First-principles data

DFT (r2SCAN) gives Ca2In3Sn3 [R-3m] a V/N of 26.3 Å3/atom.
rev-vdW-DF2 predicts that TiP-type HfAs [P63/mmc] has a V/N of 19.7 Å3/atom.
r2SCAN+D4 predicts that orthorhombic TiS<sub>5</sub> [Cmcm] has a V/N of 20.4 Å3/atom.
DFT (r2SCAN) gives tetragonal Bi<sub>2</sub>O<sub>2</sub>Te [I4/mmm] a V/N of 20.4 Å3/atom.
DFT (r2SCAN) predicts that SrGe2O5 [C2/c] has a V/N of 15.3 Å3/atom.
DFT (r2SCAN) gives tetragonal BeAs<sub>2</sub> [I4<sub>1</sub>22] a V/N of 18.1 Å3/atom.
DFT (r2SCAN) predicts that tetragonal Pd<sub>8</sub>Sn<sub>2</sub>Ge [P4/mmm] has a V/N of 16.1 Å3/atom.
DFT (r2SCAN) gives tetragonal AgPN<sub>2</sub> [I-42d] a V/N of 11.0 Å3/atom.
r2SCAN+rVV10 gives orthorhombic In<sub>4</sub>Se<sub>3</sub> [Pnnm] a V/N of 27.8 Å3/atom.
r2SCAN+rVV10 gives hexagonal Dy<sub>3</sub>Pd<sub>2</sub>In<sub>3</sub> [P-62m] a V/N of 22.7 Å3/atom.
DFT (r2SCAN) predicts that monoclinic YAlSe<sub>3</sub> [P2<sub>1</sub>/c] has a V/N of 27.7 Å3/atom.
DFT (r2SCAN) gives CsCl-type TiBe a V/N of 12.6 Å3/atom.
hybrid DFT (HSE06) gives monoclinic Bi<sub>4</sub>ZnO<sub>9</sub> [P2/c] a V/N of 14.4 Å3/atom.
DFT (r2SCAN) gives rhombohedral Hf<sub>2</sub>Mo<sub>2</sub>C<sub>3</sub> [R-3m] a V/N of 12.4 Å3/atom.
r2SCAN+rVV10 gives tetragonal HfSiAs [P4/nmm] a V/N of 17.5 Å3/atom.
DFT (r2SCAN) predicts that chalcopyrite-type ZnSnSb<sub>2</sub> has a V/N of 31.6 Å3/atom.
hybrid DFT (HSE06) predicts that orthorhombic Tl<sub>2</sub>Cu<sub>2</sub>ZrTe<sub>4</sub> [C222] has a V/N of 30.6 Å3/atom.
DFT (r2SCAN) predicts that tetragonal Hf<sub>2</sub>IrPd<sub>3</sub> [P4mm] has a V/N of 16.8 Å3/atom.
DFT (r2SCAN) gives monoclinic Ca<sub>3</sub>Pt<sub>4</sub>Zn<sub>7</sub> [C2/m] a V/N of 18.1 Å3/atom.
r2SCAN+U gives orthorhombic PbCrO(BO<sub>3</sub>) [Pnma] a V/N of 12.2 Å3/atom. Experimentally, it has a volume of 12.00 Å³/atom (diffraction).
DFT (r2SCAN) gives HfNi12Zn3 [Im-3m] a V/N of 11.4 Å3/atom.
r2SCAN+rVV10 predicts that cubic MgHg<sub>3</sub>Te<sub>4</sub> [P-43m] has a V/N of 34.4 Å3/atom.
DFT (r2SCAN) gives orthorhombic Y<sub>2</sub>Ni<sub>3</sub> [Cmce] a V/N of 17.3 Å3/atom.
optB86b-vdW gives alpha-AuSe [C2/m] a V/N of 23.6 Å3/atom. In the lab, it shows a volume of 23.11 Å³/atom (diffraction).